At the HSE06 level, EuGd$_{2}$Te$_{4}$ (space group P2/m, No. 10) shows a calculated smallest direct gap of 0.58 eV. According to HSE06, Pr2SiO4(CO3) (space group P-1) (remark: 4f levels left out) has a calculated smallest direct gap of 6.37 eV. At the HSE06 level, Y3PdO6 (space group R-3) shows a calculated smallest direct gap of 2.45 eV. At the r²SCAN+U level, Cu$_{2}$O$_{7}$Sr$_{2}$Y$_{2}$ (space group Ima2, No. 46) shows a calculated smallest direct gap of 1.80 eV. At the HSE06 level, rhombohedral BS shows a calculated smallest direct gap of 4.27 eV and a calculated E$_{g}$ (with SOC) of 2.94 eV. Experimentally, it has a band gap of 3.1 eV (rhombohedral layered r-BS, powder, 300 K, UV-visible absorption spectroscopy). At the HSE06 level, Mn6O7F5 (space group C2) shows a calculated smallest direct gap of 2.49 eV. At the HSE06 level, As$_{2}$CsO$_{8}$Ru (space group P$\bar{3}$, No. 147) shows a calculated smallest direct gap of 2.36 eV. According to HSE06, Mn$_{2}$O$_{8}$Sn$_{3}$ (space group C2/m, No. 12) has a calculated smallest direct gap of 2.13 eV and a calculated E$_{g}$ (with SOC) of 2.13 eV. According to HSE06, CaSn3Te4 (space group I4/mmm) has a calculated smallest direct gap of 0.40 eV, a calculated E$_{g}$ (with SOC) of 0.13 eV and a calculated min. direct gap (incl. SOC) of 0.13 eV. At the HSE06 level, Cu3Mo2O10 (space group P21/c) shows a calculated smallest direct gap of 1.27 eV. According to HSE06, F$_{4}$Mn (space group P2$_{1}$/c, No. 14) has a calculated smallest direct gap of 4.50 eV. At the HSE06 level, C36H36N2Si2 (space group P-1) shows a calculated smallest direct gap of 2.25 eV and a calculated E$_{g}$ (with SOC) of 2.22 eV. At the HSE06 level, I$_{6}$KTl$_{2}$U (space group R3, No. 146) shows a calculated smallest direct gap of 3.04 eV. At the HSE06 level, H$_{2}$I$_{3}$Rb$_{3}$ (space group P$\bar{1}$, No. 2) shows a calculated smallest direct gap of 4.89 eV, a calculated E$_{g}$ (with SOC) of 4.62 eV and a calculated min. direct gap (incl. SOC) of 4.67 eV. At the HSE06 level, Ce$_{2}$PuRb$_{3}$S$_{6}$ (space group C2/m, No. 12) shows a calculated smallest direct gap of 2.83 eV. At the HSE06 level, Au$_{2}$Na$_{2}$Te$_{4}$Th (space group C2/m, No. 12) shows a calculated smallest direct gap of 0.53 eV, a calculated E$_{g}$ (with SOC) of 0.47 eV and a calculated min. direct gap (incl. SOC) of 0.47 eV. According to r²SCAN+rVV10, Nb3SBr6Cl (space group P3m1) has a calculated smallest direct gap of 0.96 eV. At the HSE06 level, C$_{10}$H$_{16}$N$_{6}$S (space group P$\bar{1}$, No. 2) shows a calculated smallest direct gap of 3.80 eV and a calculated E$_{g}$ (with SOC) of 3.77 eV. At the HSE06 level, CuKS$_{2}$TeZr (space group Cmcm, No. 63) shows a calculated smallest direct gap of 0.34 eV, a calculated E$_{g}$ (with SOC) of 0.30 eV and a calculated min. direct gap (incl. SOC) of 0.30 eV. According to HSE06, BrCoLi$_{5}$N$_{2}$ (space group P4/mmm, No. 123) has a calculated smallest direct gap of 2.56 eV. According to HSE06, CMgO$_{3}$ (space group P321, No. 150) has a calculated smallest direct gap of 7.25 eV and a calculated E$_{g}$ (with SOC) of 6.98 eV. According to HSE06, Br$_{6}$CdCsU (space group P312, No. 149) has a calculated smallest direct gap of 2.19 eV. At the HSE06 level, Y(NH3)(BH4)3 (space group Cmc21) shows a calculated smallest direct gap of 6.19 eV and a calculated E$_{g}$ (with SOC) of 5.94 eV. At the r²SCAN level, Li2CdZnP2 (space group R3m) shows a calculated smallest direct gap of 1.44 eV. According to r²SCAN, BiHgOS (space group C2, No. 5) has a calculated smallest direct gap of 2.13 eV and a calculated E$_{g}$ (with SOC) of 1.84 eV. According to HSE06, Ag2HgOCl2 (space group Cmc21) has a calculated smallest direct gap of 2.35 eV, a calculated E$_{g}$ (with SOC) of 2.01 eV and a calculated min. direct gap (incl. SOC) of 2.35 eV. At the HSE06 level, CaHfO$_{6}$Ru (space group P$\bar{3}$1c, No. 163) shows a calculated smallest direct gap of 0.52 eV. At the r²SCAN+U level, CaFeO$_{7}$P$_{2}$ (space group P2$_{1}$/c, No. 14) shows a calculated smallest direct gap of 3.43 eV. At the HSE06 level, INU (space group P4/nmm, No. 129) shows a calculated smallest direct gap of 1.26 eV. At the HSE06 level, CdCl$_{6}$SrTl$_{2}$ (space group R$\bar{3}$, No. 148) shows a calculated smallest direct gap of 5.24 eV, a calculated E$_{g}$ (with SOC) of 4.93 eV and a calculated min. direct gap (incl. SOC) of 4.94 eV. At the HSE06 level, NaLi4AuO4 (space group C2/m) shows a calculated smallest direct gap of 3.42 eV, a calculated E$_{g}$ (with SOC) of 3.49 eV and a calculated min. direct gap (incl. SOC) of 3.49 eV. According to r²SCAN+U, CoK$_{2}$O$_{10}$P$_{2}$W (space group P4$_{1}$2$_{1}$2, No. 92) has a calculated smallest direct gap of 3.00 eV and a calculated E$_{g}$ (with SOC) of 2.86 eV.